[DFT (PBEsol)] PdNi2Ga (P4/mmm), +1.6% biaxial strain in the (110) plane: volume per atom = 12 Å³ per atom
[DFT (r2SCAN)] PbCO2Cl (C2/m): volume per atom = 17 Å³ per atom
[r²SCAN+SOC] tetragonal SrAgLiSi2 (I-4m2): volume per atom = 20 Å³ per atom
[HSE06+D3(BJ)] monoclinic SnBr2I2 (C2/c), at 3 GPa: volume per atom = 32 Å³ per atom
[AM05] tetragonal HfZrIr2As2 (P-4m2): volume per atom = 19 Å³ per atom
[DFT (PBEsol)] tetragonal La4Pb3GeO4 (I4mm): volume per atom = 23 Å³ per atom
[DFT (PBEsol)] tetragonal Ti2Mo (I4/mmm): volume per atom = 16 Å³ per atom
[DFT (PBEsol)] cubic TiMo2V (F-43m): volume per atom = 15 Å³ per atom
[rVV10] trigonal Ni4BiP3Te4 (P3m1): volume per atom = 21 Å³ per atom
[DFT (PBEsol)] zinc-blende GaN (F-43m): volume per atom = 11 Å³ per atom [experiment: GaN (P63mc): volume 11.52 Å³/atom (diffraction)]
[hybrid DFT (HSE06)] cubic Mn2FeSi (F-43m) (remark: not the ground state; doubtful): volume per atom = 14 Å³ per atom
[MACE-MPA-0 (machine-learned potential)] rhombohedral YSc5AlN7 (R3m), uniaxially strained by -1% along [1-100]: volume per atom = 11 Å³ per atom
[MACE-MPA-0 (machine-learned potential)] Cu3Au-type TiIr3, +1% (111) biaxial strain: volume per atom = 15 Å³ per atom [experiment: unstrained TiIr3 (Pm-3m): volume 14.21 Å³/atom (diffraction)]
[HSE03] tetragonal Co2ZrGe2 (I4/mmm), +1.6% (110) biaxial strain: volume per atom = 15 Å³ per atom
[DFT (PBEsol)] InGa3AsBi3 (Amm2), -0.5% biaxial strain in the (001) plane: volume per atom = 31 Å³ per atom
[DFT (r2SCAN)] trigonal SnSi3 (P-3m1): volume per atom = 23 Å³ per atom
[DFT (r2SCAN)] GaAl2PAs2 (I-4m2): volume per atom = 22 Å³ per atom
[r²SCAN+rVV10] monoclinic HfVS2Se2 (C2/m): volume per atom = 21 Å³ per atom
[hybrid DFT (HSE06)] La2CoSn (R3m), +1.6% biaxial strain in the (11-20) plane: volume per atom = 28 Å³ per atom
[LAK] Ti2Rh (I4/mmm), -3.6% biaxial strain in the (001) plane: volume per atom = 15 Å³ per atom
[DFT (r2SCAN)] SnGe3 (Pmn21): volume per atom = 26 Å³ per atom
[DFT (PBEsol)] trigonal HfZr2MoN4 (P3m1): volume per atom = 11 Å³ per atom
[rigid-ion Morse (force field)] orthorhombic ZrSnO4 (Cmmm), at 8 GPa: volume per atom = 12 Å³ per atom
[MACE-MPA-0 (machine-learned potential)] orthorhombic RbInSe (Cmcm), uniaxially strained by -1% along [010]: volume per atom = 35 Å³ per atom
[PET-OMAD-S (machine-learned potential)] SnSiGe2 (R3m), at 0.5 GPa: volume per atom = 25 Å³ per atom
[DFT-LDA] Cd2SiS4 (I-42m): volume per atom = 23 Å³ per atom
[SevenNet-l3i5 (machine-learned potential)] trigonal InGa2N3 (P3m1), +1.2% (0001) biaxial strain: volume per atom = 13 Å³ per atom
[DFT (r2SCAN)] PrScPt2Zn (F222): volume per atom = 21 Å³ per atom
[WC] tetragonal Rb2NaLiSe2 (P-4m2): volume per atom = 29 Å³ per atom
[DFT (r2SCAN)] trigonal Ta4Ti2C3 (P3m1): volume per atom = 14 Å³ per atom
[r²SCAN+SOC] VZr3Ti2N6 (P-3m1): volume per atom = 11 Å³ per atom
[PET-MAD-S 1.6+D3(BJ) (machine-learned potential)] monoclinic Sr5MgO6 (C2/m), +3% (100) biaxial strain: volume per atom = 16 Å³ per atom